Computed values

Crystal, Symmetry, System, experiment, Functional, Result
Cd3SnSF6, #7, -, -, r2SCAN+rVV10, calculated electronic band gap 1.85 eV
K4Cu2Te2S, I-42m, -, -, HSE06, calculated electronic band gap 1.67 eV
LiGdMg2Mo6O16, #156, -, -, r2SCAN+U, density ρ 5.75 g/cc; ΔE vs. competing phases 95 meV/atom
Lu2Zn6Th2O6S7, Amm2, "neutral O vacancy, O-rich", -, r²SCAN, E_form 6.93 eV
Cs4MgCd5Te8, I222, Na on Cd's site, -, "r2SCAN+rVV10, against HSE06's band edges", donor level below the CBM 2.05 eV; depth of the impurity acceptor level above the top of the valence band 0.59 eV; deepest defect level measured from the nearest band edge 0.59 eV
BaCu3, Pmmn, -, -, r²SCAN, atomic volume 21.3 Å^3/atom
Ti6NbV7S26 (titanium niobium vanadium sulfide), #147, -, -, r²SCAN, ΔE vs. competing phases 38 meV/atom; density of states at the Fermi level 0.36 per eV per atom
AgMg2InS4 (silver magnesium indium sulfide), #8, (11-1) slab, -, r²SCAN, E_surf 0.51 J/m^2
Fe4GaB4 (iron gallium boride), #71, (121) slab, -, r²SCAN, electron work function 4.82 eV
SiBCP, #160, (11-20) slab, -, r2SCAN+rVV10, E_surf 2.45 J/m^2
HgBe7Te8 (mercury beryllium telluride), #216, -, -, r2SCAN+rVV10, formation energy from the elements -0.38 eV per atom
PdTa12Mo11O48 (palladium tantalum molybdenum oxide), #42, -, -, r2SCAN+U, atomic volume 12.0 Å^3/atom
CuMg23Cd7InO32, #8, -, -, r2SCANh, net magnetization 0.00 Bohr magnetons per atom
LiIrSn2, P-3m1, -, -, r2SCAN+rVV10, density ρ 8.73 g/cc; cohesive energy per atom 4.29 eV per atom; density of states at the Fermi level 0.517 per eV per atom
BeNiAl4O8, P63mc, -, -, r2SCAN+U, density ρ 4.09 g/cc; ΔE vs. competing phases 3 meV/atom
TiRu3 intermetallic, #221, (211) slab, -, r²SCAN, electron work function 4.35 eV
Ca4ZnO5 (calcium zinc oxide), #79, -, -, HSE06, calculated electronic band gap 4.87 eV
GdO2, C2/m, -, -, r2SCAN+rVV10, bulk modulus B 155 GPa
TiAu2 intermetallic, #139, no spin, -, r²SCAN, density ρ 14.55 g/cc; cohesive energy per atom 4.27 eV per atom; density of states at the Fermi level 0.719 per eV per atom
CoNiGa3 intermetallic, #156, -, -, r²SCAN, net magnetization 0.00 Bohr magnetons per atom
CdCON2H4Cl2, P-1, -, -, HSE06, calculated minimum direct band gap 5.37 eV; calculated Eg (with SOC) 5.26 eV
In2Ga4O9 (indium gallium oxide), #165, -, -, "the study of doping limits (r2SCAN, against HSE06's band edges)", n-type pinning energy below the CBM -0.87 eV; p-type pinning level E_pin − E_VBM 1.29 eV
NiRh3O8 (nickel rhodium oxide), #69, -, -, r2SCAN+U, density ρ 6.72 g/cc; ΔE vs. competing phases 42 meV/atom; density of states at the Fermi level 0.37 per eV per atom
Ba4Ga2O7 (barium gallium oxide), #14, -, volume = 17.47 Å³/atom (diffraction), r²SCAN, atomic volume 17.5 Å^3/atom